First-principles data

titanium dioxide(B) (space group C2/m), under uniaxial strain of -1% in the [100] direction by GFN1-xTB (tight binding) -> cell volume per atom 11 A^3/atom [experiment: unstrained TiO2 (P42/mnm): volume = 10.38 Å³/atom (diffraction)]
Ti3N4 (titanium(IV) nitride) (space group Pnma) by r2SCAN -> cell volume per atom 10 A^3/atom
Sr2ZnSb2 (space group Cmc21) by PBEsol -> cell volume per atom 31 A^3/atom
As2F2OSr2Ti2 (space group I4/mmm) by r2SCAN -> cell volume per atom 18 A^3/atom
Sr2CuO2Cl2 (strontium copper oxychloride) (space group I4/mmm), under uniaxial strain of +1% in the [110] direction by LDA -> cell volume per atom 16 A^3/atom [experiment: unstrained Sr2CuO2Cl2 (I4/mmm): volume = 17.63 Å³/atom (diffraction)]
Mg3O8Si2Sn (space group C2/m), (100) biaxial strain, ε = +1% by PBEsol -> cell volume per atom 12 A^3/atom
BaBi4O12Sr (space group C2/m), (001) biaxial strain, ε = +1.6% by r2SCAN -> cell volume per atom 17 A^3/atom
C12H8AuN5O3 (space group C2) by rVV10 -> cell volume per atom 11 A^3/atom
AgInMg5 (space group P4/mmm) by MACE-MPA-0 (machine-learned potential) -> cell volume per atom 23 A^3/atom
NNbV (space group P4/nmm) by HSE06 -> cell volume per atom 11 A^3/atom
Co2CrMoTi4 (space group P4/mmm) by MS-B86bl -> cell volume per atom 14 A^3/atom
Nb2Ru (space group P-3m1) by PET-OMat-S (machine-learned potential) -> cell volume per atom 17 A^3/atom
C7H11NO5 (space group P-1), -1% uniaxial strain along [010] by rVV10 -> cell volume per atom 9 A^3/atom [experiment: unstrained C7H11NO5 (P-1): volume = 9.05 Å³/atom (295 K, diffraction)]
AgAl6NiPt2 (space group P3m1) by r2SCAN+rVV10 -> cell volume per atom 16 A^3/atom
C6Si3Ti2V (space group P3m1), pressurized to 4 GPa by PBEsol -> cell volume per atom 11 A^3/atom
B2 CoGa (space group Pm-3m), at 5 GPa by vdW-DF3-opt2 -> cell volume per atom 11 A^3/atom [experiment: CoGa (Pm-3m) at ambient pressure: volume = 11.92 Å³/atom (diffraction)]
CuLa2Ni (space group P21/m) by PBEsol -> cell volume per atom 23 A^3/atom
Al8As4GaInP6 (space group Pm), (001) biaxial strain, ε = +0.75% by PET-OMAD-S (machine-learned potential) -> cell volume per atom 22 A^3/atom
BeHgSi2As4 (space group I-4) by r2SCAN -> cell volume per atom 21 A^3/atom
GeNbNi (space group Pnma) by r2SCAN -> cell volume per atom 14 A^3/atom
GaPd2Pt (space group P4/mmm) by LDA -> cell volume per atom 14 A^3/atom
Zn3PbTe4 (space group P-43m) by MACE-MPA-0 (machine-learned potential) -> cell volume per atom 35 A^3/atom
FeMoSe6Sr2 (space group Fm-3m) by PBEsol -> cell volume per atom 24 A^3/atom
CoNi5 (space group C2/m), (001) biaxial strain, ε = +1% by PBEsol -> cell volume per atom 11 A^3/atom